First-principles data

hybrid DFT (HSE06) run on ScBi2Se2S2Cl (space group Cm) finished: calculated bandgap energy = 2.1 eV
DFT-PBEsol run on magnesium lead tin selenide (MgPbSnSe3) (space group P3m1), (11-20) face, 4.1 Å thick film finished: surface energy σ = 0.2 J/m^2
PET-OMat-S (machine-learned potential) run on manganese aluminum (space group Pm-3m), zinc-on-manganese substitution, 1 in every 16 substituted finished: substitution energy E_sub = 0.9 eV
vdW-DF3-opt2 run on scandium hafnium palladium germanide (Sc2HfPd3Ge3) (space group Amm2) finished: density of states N(E) averaged over approximately EF ± 0.2 eV = 0.633 states/eV per atom
r2SCAN+rVV10 run on Ir-Co compound Ir2Co (space group C2/m), (100) face, 4.7 Å thick film (remark: doubtful: it includes the strain energy of another functional's geometry) finished: surface energy σ = 3.4 J/m^2
SevenNet-l3i5 (machine-learned potential) run on Pd-Au-Cu compound PdAuCu3 (space group C2/c) finished: atomic volume = 14 Å^3/atom
DD-r2SCANH run on Cs2FGaH4 (space group P4/mmm) finished: calculated bandgap energy = 3.2 eV
PET-OMAD-S (machine-learned potential) run on ordered Sn0.6Si0.1Ge0.3 (space group R3m) finished: isotropic aggregate VS = 2.004 km s⁻¹, Debye characteristic temperature from elastic data = 216.0 K
DFT (r2SCAN) run on In5P3As2 (space group C2/m) finished: density of states N(E) averaged over approximately EF ± 0.4 eV = 0.464 states/eV per atom
DFT (r2SCAN) run on Pd-Ag-Sn compound Pd4AgSn, thin film exposing the (100) face, around 8 Å in thickness, indices relative to the ordered structure's axes, outermost Pd exchanged for Ni finished: density of states N(E) averaged over approximately EF ± 0.2 eV = 0.654 states/eV per atom, spin polarization P close to the Fermi level = -40.02 %, maximum spin magnetic moment on a single atom = 0.694 μB
HSE12s run on Mg-La-Ni-Ga compound MgLaNi2Ga2 (space group P-3m1), (11-20) face, 8.4 Å thick film finished: density of states N(E) averaged over approximately EF ± 0.2 eV = 0.648 states/eV per atom
DFT (r2SCAN) run on sodium hexachloropalladate, 2D sheet finished: electron affinity (EA) = 6.1 eV
DFT-PBEsol run on Mn-Ni-Sn compound MnNiSn (space group P6_3/mmc) finished: formation enthalpy = -0.1 eV atom⁻¹
DFT (LDA) run on chalcopyrite magnesium silicon phosphide (space group I-42d), niobium-on-silicon substitution, 1 in every 10 substituted finished: total spin magnetic moment of the cell = 1 μB, maximum spin magnetic moment on a single atom = 0.620 μB
DFT-PBEsol run on Cu2In2NiPdZr2 (space group P-4m2), silver-on-nickel substitution, 1 in every 4 substituted finished: unit-cell edge length a = 4.519 Å, cell length c = 6.409 Å, doped-site bond distance d_avg, averaged over the 8 nearest neighbours = 2.829 Å, atomic volume change ΔΩ/Ω0 = 1.482 %
hybrid DFT (HSE06) run on GeHgSe4Sr (space group Ama2), phosphorus-on-selenium substitution (site 1 of 3), 1 in every 16 substituted finished: calculated maximum bandgap in the neighbourhood of the Fermi energy = 0.916 eV, calculated gap between the highest occupied and lowest unoccupied levels = 0.663 eV, total spin magnetic moment of the cell = 1 μB, maximum spin magnetic moment on a single atom = 0.418 μB [measured: undoped GeHgSe4Sr (Ama2): band gap = 2.42 eV (powder)]
hybrid DFT (HSE06) run on ordered Ge0.375Si0.625 (space group P2/m), phosphorus-on-silicon substitution (site 3 of 5), 1 in every 20 substituted finished: calculated maximum bandgap in the neighbourhood of the Fermi energy = 0.454 eV, calculated gap between the highest occupied and lowest unoccupied levels = 0.000 eV
MS-PBEl run on La-Pd-Zn compound La2PdZn (space group P2_1/m) finished: calculated bandgap energy = 0.0 eV
DFT-PBEsol run on In4NP3 (space group Pmm2), oxygen-on-nitrogen substitution, 1 in every 4 substituted finished: calculated gap between the highest occupied and lowest unoccupied levels = 0.000 eV
hybrid DFT (HSE06) run on KTaO3 (space group R-3) finished: calculated maximum bandgap in the neighbourhood of the Fermi energy = 6.223 eV, calculated gap between the highest occupied and lowest unoccupied levels = 6.223 eV [measured: KTaO3 (perovskite, Pm-3m): band gap = 3.6 eV]
AM05 run on titanium gallium arsenide (Ti6Ga2As) (space group P-62m) finished: density of states N(E) averaged over approximately EF ± 0.2 eV = 0.812 states/eV per atom
HISS run on Y-Au compound YAu3 (space group Pmmn), gallium-on-gold substitution (site 1 of 2), 1 in every 24 substituted finished: density of states N(E) averaged over approximately EF ± 0.4 eV = 0.301 states/eV per atom
PET-OMat-S (machine-learned potential) run on Heusler TiCo2Al (space group Fm-3m), Pt substituting for Ti, 1 in 8 finished: substitution energy E_sub = 1.4 eV
DFT (r2SCAN) run on perovskite yttrium scandate finished: incompressibility = 178 GPa